DFT results

1. rock-salt ScS in No. 225: DFT-PBE atomic volume 17.7 Å3/atom; vs experiment: volume 17.23 Å³/atom (diffraction)
2. CoSe in No. 194, -2.4% [0001] uniaxial strain: PET-OMat-S (machine-learned potential) lowest optical phonon frequency at Γ (imaginary shown as negative) 70.00 cm⁻¹